CsBa2Br5 (P21/c): calculated and measured properties

### Volume
| source | value | notes |
|---|---|---|
| experiment | 37.36 Å³/atom | diffraction |
| r2SCAN+rVV10 | 36.74 Å³/atom | calculated |
| HSEsol | 36.69 Å³/atom | calculated |